Computed values

- 3C-SiC (space group F-43m): LDA (remark: without LO-TO splitting) highest zone-center phonon frequency 799 cm-1; vs expt.: highest zone-centre phonon 797.5 cm⁻¹ (3C (zinc blende), 292 K, FTIR reflectance)